Simulation summary

Compound  Space group  Case  experiment  Functional  Remark  Result
Cd3MgS3Se  R3m, No. 160  -  -  PET-OMAD-S (machine-learned potential)  -  volume per atom 25.0 Å³ per atom
Mn2Pt3Ni3  Pmmm, No. 47  -  -  MACE-MPA-0 (machine-learned potential)  -  E_f -0.29 eV/atom
Lu2Sc3N5  Immm, No. 71  -  -  PET-OMAD-S (machine-learned potential)  -  volume per atom 11.8 Å³ per atom
SbBiSe2Te  -  sheet  -  DFT (PBEsol)  doubtful  VBM depth below vacuum 5.15 eV
ZrV3Si4  Pm  on the lattice of ZrTi3Si4  -  optB86b-vdW  -  density of states within about 0.2 eV of the Fermi energy 0.889 states/eV per atom
SnSi2  I4/mmm, No. 139  -  -  DFT (PBE)  -  density of states within about 0.2 eV of the Fermi energy 0.485 states/eV per atom; average electron speed at the Fermi level 11.94 10⁵ m/s
SrZn2Sb2  P-3m1, No. 164  -  volume = 27.06 Å³/atom (diffraction)  DFT (PBE)  -  volume per atom 27.7 Å³ per atom
gray arsenic  -  -  volume = 21.33 Å³/atom (78 K, diffraction)  PBEsol+D3(BJ)  doubtful: it relaxed to a cell whose proportions differ from the given one's by over 8%  volume per atom 19.8 Å³ per atom